compound & symmetry & system & theory & remark & magnetization M [μB per atom] & experiment \\
\hline
Ru3Co & C2/m & (001) surface, 13.7 Å film & r²SCAN & - & 0.49 & - \\
Fe2CoNi & Pmma & - & GGA-PBEsol & - & 1.75 & - \\
(100) Fe2InSb surface & P21 & 5.0 Å thin film & GGA-PBEsol & - & 1.14 & - \\
(001) TiVSi4 surface & P2/c & 6.1 Å thin film & revPBE & - & 0.15 & - \\
(0001) Fe2O3 surface & R-3c & 8.9 Å thin film & GGA-PBE & - & 1.19 & - \\
CrAs & - & (010) film, about 7 Å thick & r²SCAN & - & 1.51 & - \\
(001) rutile CrO2 surface & P42/mnm & 4.4 Å thin film & GGA-PBE & - & 0.44 & - \\
(110) TiCoCu2 surface & Pmmm & 8.7 Å thin film & GGA-PBEsol & doubtful & 0.05 & - \\
(100) FeNiTlS2 surface & I-4m2 & 3.7 Å thin film & GGA-PBEsol & not the ground state & 0.48 & - \\
VCoCuAl & P4mm & (110) surface, 3.9 Å film & GGA-PBE & - & 0.00 & - \\
(100) Ni3Fe surface & I4/mmm & 3.5 Å thin film & GGA-PBEsol & - & 1.27 & - \\
(100) Cu2Sb-type MnAlGe surface & - & 9.6 Å thin film & GGA-PBE & - & 0.74 & - \\
FeCoTe2 & Imm2 & (100) surface, 3.9 Å film & GGA-PBEsol & doubtful & 0.41 & - \\
Li2VAlO4 & Pmmn & (100) surface, 10.1 Å film & GGA-PBEsol & - & 0.25 & - \\
Cr2F3Cl3 & R3 & 2D sheet, 2-layer stack & rev-vdW-DF2 & - & 0.75 & - \\
MnIrSi & Pnma & - & DFT-LDA & - & 0.97 & - \\
(10-11) CoAl4 surface & R-3m & 4.9 Å thin film & GGA-PBE & - & 0.18 & - \\
CaCoNiAs2 & I-4m2 & - & GGA-PBEsol & - & 0.18 & - \\
CsNiCl3 & P63/mmc & - & GGA-PBE & - & 0.40 & - \\
(111) fcc Co surface & - & 8.0 Å thin film & PW91 & - & 1.64 & - \\
(110) Heusler TiCo2Sn surface & - & 8.5 Å thin film & r²SCAN & doubtful & 0.30 & - \\
(110) half-Heusler NiMnSb surface & - & 10.3 Å thin film & GGA-PBEsol & - & 1.33 & - \\
(010) Fe2CoPt surface & Immm & 4.3 Å thin film & r²SCAN & - & 2.16 & - \\
(001) Ni surface & - & 12.1 Å thin film & GGA-PBE & - & 0.65 & - \\
Zr & - & film, in (111) orientation,, thickness of about 10 Å, with substitution of the outermost Zr by Ti & WC & - & 0.50 & - \\
NiFe & C2/m & - & GGA-PBE & - & 1.62 & NiFe (alloy, Fm-3m): saturation moment per atom = 1.64 μB (magnetic induction) \\
Nb3Co8 & C2/m & - & DFT-LDA & - & 0.44 & - \\
MnSiSb2 & P3m1 & - & vdW-DF2 & - & 0.85 & - \\
MnFePBr & Pmm2 & - & r2SCAN+rVV10 & - & 1.41 & - \\
Co4Pd3 & - & film, in (100) orientation,, parent-cubic {211} orientation, thickness of about 10 Å, with replacement of the outermost palladium by nickel & DFT-LDA & - & 1.18 & - \\
FePS3 & C2/m & 2D sheet, 2-layer stack & GGA-PBE & - & 0.77 & - \\
HfWVIrO8 & Pmmm & - & DFT-LDA & - & 0.12 & - \\